First-principles data

Task: estimate the GGA-PBEsol result for Ni₃Ag₃GaBi (#25) (pressure: 5 GPa).
Answer: d_max from Ag to its first coordination shell 2.925 angstrom and (V − V0)/V0 -4.961 %

Task: estimate the DFT-LDA result for HfMoSe4 (P4/mmm).
Answer: density of states within about 0.2 eV of the Fermi energy 0.601 states/eV per atom, DOS spin polarization near EF -47.39 % and largest atomic spin magnetic moment 1.321 μB

Task: estimate the HSE06@PBE result for LaYO₃ (#156) ((101̄0) biaxial strain, ε∥ = +4.5%, ε⊥ = 0).
Answer: calculated bandgap energy 5.74 eV

As measured, unstrained RuBr3 (P63/mcm) has a volume of 26.69 Å³/atom (293 K, diffraction).
Q: What does r²SCAN+D3(BJ) give for RuBr3 (P63/mcm) (-2.4% biaxial strain in the (0001) plane)?
A: The volume is 25.1 Å³/atom.

Task: estimate the GW (G0W0@PBE) result for marcasite-type OsP₂ (#58) (+1% axial strain in the [100] direction).
Answer: calculated minimum direct band gap 1.267 eV

Task: estimate the PBE+D3(BJ) result for W2Mo2S7Se (P3m1) (-1% biaxial strain in the (0001) plane).
Answer: harmonic mean of the directional hole effective masses 0.908 m_0, elastic strain energy 3.471 meV atom⁻¹ and avg. in-plane stress (+ = tension) -2.992 GPa

Task: estimate the GGA-PBEsol result for ScAlPAs (Cc).
Answer: volume 23.9 Å³/atom

Q: What does optB88-vdW give for AuCuSn₂ (#164) (-3% axial strain in the [0001] direction)?
A: The calculated bandgap energy is 0.00 eV.

Q: What does GGA-PBE give for Cu₂PbPAs (#99) (pressure: 2 GPa)?
A: The (V − V0)/V0 is -3.321 %.

Q: What does GGA-PBEsol give for HfNb₂TiC₄ (#12) (+1.2% (001) biaxial strain)?
A: The unit-cell parameter a is 10.58 angstrom, the lattice constant b is 3.185 angstrom, the c is 5.418 angstrom, the ρ_calc is 8.501 g/cm3, the average distance from each atom to its closest neighbor is 2.200 angstrom and the shortest Hf–neighbor distance in the first coordination shell is 2.252 angstrom.

Task: estimate the GGA-PBEsol result for Zr₃GeO₈ (#121) (+2.4% (001) biaxial strain).
Answer: calculated bandgap energy 3.78 eV

Q: What does GGA-PBEsol give for ZnSiN₂ (#160)?
A: The unit-cell parameter a is 3.058 angstrom, the c is 15.49 angstrom, the ρ_calc is 4.822 g/cm3, the average distance from each atom to its closest neighbor is 1.779 angstrom, the shortest Zn–neighbor distance in the first coordination shell is 1.931 angstrom and the d_max from Zn to its first coordination shell is 2.093 angstrom.

Q: What does PET-OMat-S (machine-learned potential) give for VNbC₂ (#187)?
A: The single-crystal elastic constant C44 is 99.98 GPa, the Poisson's ratio νH in the Hill approximation is 0.335, the longitudinal sound speed in the polycrystalline material is 7.872 km s⁻¹, the transverse wave speed cT in a polycrystalline solid is 3.918 km s⁻¹ and the Debye temperature derived from elastic moduli is 603.7 K.

Q: What does DFT-LDA give for a sheet of MgP2SnS6?
A: The ionization potential is 6.00 eV.

Q: What does GLLB-SC give for Ge3Si3N8 (P31c) (+1% biaxial strain in the (0001) plane)?
A: The electron band mass is 0.37 m_0.

Q: What does GGA-PBEsol give for Ge2Sb2SeTe4 (Cm) (-1.6% biaxial strain in the (001) plane)?
A: The volume is 28.2 Å³/atom.

Q: What does MACE-MPA-0 (machine-learned potential) give for La₂Y₂Lu₂O₉ (#156) (+2.4% axial strain in the [0001] direction)?
A: The volume is 14.5 Å³/atom.

Q: What does r²SCAN give for CdTe (-0.75% (001) biaxial strain)?
A: The elastic strain energy is 0.620 meV atom⁻¹ and the avg. in-plane stress (+ = tension) is -0.303 GPa.

Q: What does GFN1-xTB (tight binding) give for NbMoS₃Se (#156) (-1.2% (101̄0) biaxial strain)?
A: The density of states within about 0.2 eV of the Fermi energy is 0.779 states/eV per atom, the elastic strain energy is 1.903 meV atom⁻¹ and the avg. in-plane stress (+ = tension) is -1.568 GPa.

Q: What does DFT-LDA give for VTiCN (#160) (-0.5% axial strain in the [0001] direction)?
A: The unit-cell parameter a is 2.929 angstrom, the c is 14.32 angstrom, the ρ_calc is 5.844 g/cm3, the average distance from each atom to its closest neighbor is 2.056 angstrom, the shortest C–neighbor distance in the first coordination shell is 2.035 angstrom and the d_max from C to its first coordination shell is 2.084 angstrom.

Q: What does PET-MAD-S 1.6 (machine-learned potential) give for Mo₂Ru₂CP₃ (#156) (remark: without LO-TO splitting)?
A: The maximum zone-center phonon frequency (no LO-TO splitting) is 446 cm⁻¹.

Task: estimate the GGA-PBEsol result for GaScO₃ (#167) (lattice parameters set to InScO₃ values).
Answer: calculated bandgap energy 2.35 eV

Q: What does GGA-PBEsol give for Mg₂CdCaTe₄ (#8)?
A: The Debye temperature derived from elastic moduli is 132.1 K.

Q: What does GGA-PBE give for ZrTaCu₂ (#99)?
A: The density of states within about 0.4 eV of the Fermi energy is 0.884 states/eV per atom.